Simulation summary

AgCuCl2 [P3m1], at 2 GPa; GLLB-SC; calculated bandgap 2.14 eV
bismuth monotelluride [R-3m, #166], -1% (0001) biaxial strain; PBE; relative change in the (0001) interplanar spacing 1.777 %
GeSi2C2Sn [P3m1, #156]; PBEsol; ΔH_f 0.39 eV per atom
zinc metatitanate [C2/m, #12]; PBE; calculated bandgap 2.89 eV; vs lab value: ZnTiO3 (R-3): band gap 3.1 eV
Al4AsSb3 [R3m], +3% biaxial strain in the (0001) plane; r2SCAN; frequency of the lowest Γ-point optical mode (negative values denote imaginary frequencies) 47.07 1/cm
hexagonal gallium phosphide; r2SCAN; mean atomic volume 20.3 Å^3/atom; vs lab value: GaP (F-43m): volume 20.24 Å³/atom (diffraction)
Zn2CuAg [P4/mmm, #123]; r2SCAN; N(E) within ~0.2 eV of E_F 0.244 states/eV per atom; Fermi-surface average of v_F 12.50 10⁵ m/s
Ti7HfSi7Ge [Pm, #6], +1.5% (001) biaxial strain; r2SCAN; mean atomic volume 15.5 Å^3/atom
AlPbAgAs2 [Pmmm, #47]; LDA; N(E) within ~0.2 eV of E_F 0.373 states/eV per atom
ordered Sn0.5Si0.5O2 [Cmmm, #65]; rigid-ion Morse (force field); mean atomic volume 10.1 Å^3/atom
Ga3AlAs3Sb [Amm2]; r2SCAN; m_e* 0.10 m_e
ZnSnPF [P4/mmm, #123]; r2SCAN (remark: without LO-TO splitting); highest Γ-point phonon frequency 373 1/cm
VAlSe4 [I-4, #82]; PET-OMAD-S+D3(BJ) (machine-learned potential); frequency of the lowest Γ-point optical mode (negative values denote imaginary frequencies) 61.27 1/cm
In2Li [P-3m1, #164]; PBEsol+D3(BJ); Fermi-surface average of v_F 9.649 10⁵ m/s
BaSrTi2O6 [P4/mmm]; RPBE; calculated E_g (direct) 1.799 eV; vs lab value: BaSrTi2O6 (alloy, Pm-3m): smallest direct gap 3.96 eV (film, optical transmittance)
sodium iodide [Fm-3m, #225]; PET-OMAD-S (machine-learned potential); mean atomic volume 32.9 Å^3/atom; vs lab value: volume 33.90 Å³/atom (diffraction)
SrCaZrMoO6 [Pmmm]; PBEsol; ΔH_f -2.86 eV per atom
CrTiHf2N4 [P2/m, #10], +1.5% (100) biaxial strain; PBE; a-axis lattice constant 5.215 angstrom; b lattice parameter 3.187 angstrom; unit cell dimension c 5.479 angstrom; ρ 9.993 g/cm³; average nearest-neighbour interatomic distance 2.188 angstrom; distance from hafnium to the closest atom in its first coordination shell 2.216 angstrom
InGa2AlSe6 [R3], -3% uniaxial strain along [0001]; PBEsol; a-axis lattice constant 6.625 angstrom; unit cell dimension c 17.15 angstrom; ρ 5.770 g/cm³; average nearest-neighbour interatomic distance 2.543 angstrom; distance from gallium to the closest atom in its first coordination shell 2.539 angstrom; maximum first-shell bond length around gallium 2.661 angstrom
ordered W0.5Mo0.5O3 [P4mm, #99], under 3 GPa; PBE; calculated bandgap 0.20 eV
ordered Hf0.5Ti0.5Si [P2_1/m, #11], (100) in-plane biaxial strain of +3%, no out-of-plane cell relaxation; MACE-MPA-0 (machine-learned potential); total energy per atom referenced to zero strain 32.06 meV/atom; average in-plane normal stress (+ tensile, − compressive) 9.818 GPa
ReMoSe4 [P-6m2, #187]; PBE; net magnetic moment μ 0.09 μB/atom
alpha-quartz-type gallium arsenate [P3_121, #152], [11-20] axis strained uniaxially by -0.8%; PBEsol; total energy per atom referenced to zero strain 0.181 meV/atom; uniaxial stress (+ tensile, − compressive) -0.311 GPa
face-centered cubic platinum; r2SCAN; K_0 266 GPa; vs lab value: bulk modulus 276 GPa (fcc, 298 K, annealed)
In2TeSe, sheet, +2% biaxial strain in its plane; PW91; total energy per atom referenced to zero strain 5.238 meV/atom; average in-plane stress (tensile positive) 1.036 N/m
Ga4ZnCdO8 [F-43m, #216], (110) in-plane biaxial strain of -3.6%, no out-of-plane cell relaxation; HSE06@PBE; calculated E_g (direct) 3.998 eV
ordered HgS0.5Se0.5 [R3m, #160]; PBEsol (remark: doubtful); mean atomic volume 27.3 Å^3/atom
boron nitride [F-43m, #216], (001) in-plane biaxial strain of -2.4%, no out-of-plane cell relaxation; PBE; total (electronic + ionic) dielectric constant 6.7; vs lab value: unstrained BN (F-43m): static permittivity 7.1 (300 K, infrared reflectivity)
In4Pd [C2/m, #12]; PBEsol; ΔH_f -0.14 eV per atom
protactinium tetrabromide [I4_1/amd, #141]; MACE-MPA-0 (machine-learned potential) (remark: without LO-TO splitting); highest Γ-point phonon frequency 185 1/cm
TaNbCN [Cm], Cm order with 62% unlike pairs; PBE; N(E) within ~0.4 eV of E_F 0.504 states/eV per atom; energy measured from that of the Cm ordering with an unlike-pair fraction of 75% -0.645 meV/atom
GaBiS3 [R3c, #161], under 0.5 GPa; PBEsol; a-axis lattice constant 6.680 angstrom; unit cell dimension c 16.83 angstrom; ρ 5.742 g/cm³; average nearest-neighbour interatomic distance 2.446 angstrom; average distance from the Ga site to its 6 nearest neighbors 2.488 angstrom